When Ca3V2O8 in C2/m is calculated with HSE, the lattice constant a is 9.981 Å, the lattice constant b is 5.516 Å and the lattice constant c is 6.766 Å. We ran r²SCAN on triclinic strontium vanadium oxide (SrV₄O₁₀) in P-1 and found that its lattice constant a is 6.114 Å, its lattice constant b is 7.327 Å and its lattice constant c is 8.967 Å. When the point defect Al_Pt in rhombohedral Ba-Pt-Zn-In compound BaPtZnIn in R3m (1 of 8 replaced) is calculated with r²SCAN, the lattice constant a is 4.518 Å, the lattice constant c is 18.21 Å, the mean distance from the doped site to its 6 nearest neighbours is 2.768 Å and the change in volume per atom is 0.782 %. We ran r²SCAN on spinel GeCu₂O₄ in I4₁/amd and found that its lattice constant a is 5.571 Å. Experiment gives it a = 5.594, c = 9.362 Å (50 K, neutron powder diffraction). We ran r²SCAN on the point defect In_Pd in rhombohedral Pt-Pd-Ga compound PtPd₃Ga₄ in R3 (1 of 12 replaced) and found that its lattice constant a is 6.999 Å, its lattice constant c is 8.534 Å, its mean distance from the doped site to its 13 nearest neighbours is 2.899 Å and its change in volume per atom is 2.163 %. We ran r²SCAN on Nb substituting for Ti in corundum-type Ti2O3 in R-3c (1 in 16) and found that its lattice constant a is 5.094 Å, its lattice constant c is 13.88 Å, its mean distance from the doped site to its 6 nearest neighbours is 2.105 Å and its change in volume per atom is 0.827 %. We ran r²SCAN on TiSi2C3 in P3m1 and found that its lattice constant a is 3.146 Å, its lattice constant c is 7.865 Å, its density is 3.450 g/cm³, its mean distance to the nearest neighbour is 1.912 Å and its shortest distance between two atoms is 1.881 Å. We ran r²SCAN on an ultrathin sheet of Zr₃S₂Se₄ and found that its lattice constant a is 3.772 Å, its lattice constant b is 19.58 Å and its height between the outermost atoms is 3.205 Å. When orthorhombic vanadium chromium aluminum boride (VCr₂AlB₄) in Pmmm is calculated with r²SCAN, the lattice constant a is 2.935 Å, the lattice constant b is 2.944 Å and the lattice constant c is 8.064 Å. We ran r²SCAN on TaRh3 in P63/mmc and found that its lattice constant a is 5.472 Å, its lattice constant c is 13.35 Å, its density is 14.09 g/cm³, its mean distance to the nearest neighbour is 2.700 Å and its shortest distance between two atoms is 2.675 Å. When Sn2Ge2STe3 in R3m is calculated with r²SCAN, the lattice constant a is 4.233 Å and the lattice constant c is 44.39 Å. When In3GaNAs3 in Cm is calculated with r²SCAN, the lattice constant a is 13.40 Å, the lattice constant b is 4.046 Å, the lattice constant c is 7.013 Å, the density is 5.789 g/cm³, the mean distance to the nearest neighbour is 2.326 Å and the β of the conventional cell is 99.82 °. We ran r²SCAN+rVV10 on the point defect Te_As (3-fold site) in monoclinic As₂Se₃ in C2/m (dopant: Te, 25%) and found that its lattice constant a is 13.89 Å, its lattice constant b is 3.750 Å, its lattice constant c is 9.663 Å, its mean distance from the doped site to its 3 nearest neighbours is 2.752 Å and its change in volume per atom is 3.112 %. When tetragonal Mn-Co-Pd-Ni compound MnCo₂PdNi₄ in P-4m2 is calculated with GGA-PBEsol, the lattice constant a is 3.542 Å, the lattice constant c is 7.121 Å, the density is 9.554 g/cm³, the mean distance to the nearest neighbour is 2.485 Å and the mean distance from Pd to its 12 nearest neighbours is 2.529 Å. We ran r²SCAN on Nb substituting for Ta in TaWMoCo9 in R3m (1 in 4) and found that its lattice constant a is 5.064 Å, its lattice constant c is 18.38 Å, its mean distance from the doped site to its 12 nearest neighbours is 2.544 Å and its change in volume per atom is 0.007 %. We ran r²SCAN on tetragonal La-Rh-Pd compound La₂Rh₂Pd in P4/mbm and found that its lattice constant a is 7.448 Å, its lattice constant c is 3.919 Å, its density is 9.012 g/cm³, its mean distance to the nearest neighbour is 2.807 Å and its shortest distance between two atoms is 2.781 Å. We ran r²SCAN on trigonal tantalum germanide (TaGe₂) in P3₂12 and found that its lattice constant a is 4.971 Å and its lattice constant c is 6.742 Å. We ran r²SCAN on Cl substituting for Te in ZnTe in F-43m (12.5% Cl) and found that its lattice constant a is 6.103 Å, its mean distance from the doped site to its 4 nearest neighbours is 2.630 Å and its change in volume per atom is -0.538 %. We ran r²SCAN on rhombohedral Pt-Ag compound Pt₃Ag in R-3m and found that its lattice constant a is 2.766 Å, its lattice constant c is 28.35 Å, its density is 18.38 g/cm³, its mean distance to the nearest neighbour is 2.766 Å and its shortest distance between two atoms is 2.766 Å. When monoclinic sodium copper fluoride (Na₂CuF₄) in P2₁/c is calculated with r²SCAN, the lattice constant a is 3.260 Å, the lattice constant b is 9.167 Å, the lattice constant c is 5.580 Å, the density is 3.698 g/cm³, the mean distance to the nearest neighbour is 2.014 Å and the β of the conventional cell is 92.27 °. In the lab, Na2CuF4 (P21/c) shows a = 3.267 Å (single crystal, single-crystal X-ray diffraction, on the paper's own axes). We ran r²SCAN on the point defect Zn_Al (site 1 of 3) in monoclinic Al₃GaN₂As₂ in Pm (1 of 12 replaced) and found that its lattice constant a is 5.782 Å, its lattice constant b is 3.506 Å, its lattice constant c is 6.241 Å, its mean distance from the doped site to its 2 nearest neighbours is 2.176 Å and its change in volume per atom is 0.120 %. When trigonal barium lanthanum palladium antimonide (BaLaPd₂Sb₂) in P-3m1 is calculated with r²SCAN, the lattice constant a is 4.607 Å, the lattice constant c is 9.115 Å, the density is 7.261 g/cm³, the mean distance to the nearest neighbour is 2.933 Å and the shortest distance between two atoms is 2.661 Å. We ran r²SCAN on TiFePt2 in P4/mmm (remark: doubtful) and found that its lattice constant a is 3.872 Å and its lattice constant c is 3.832 Å. We ran r²SCAN+D3(BJ) on the point defect Pd_Pt in 1T-PtS₂ in P-3m1 (dopant: Pd, 16.7%) and found that its lattice constant a is 3.548 Å, its lattice constant c is 5.099 Å, its mean distance from the doped site to its 6 nearest neighbours is 2.391 Å and its change in volume per atom is -0.036 %.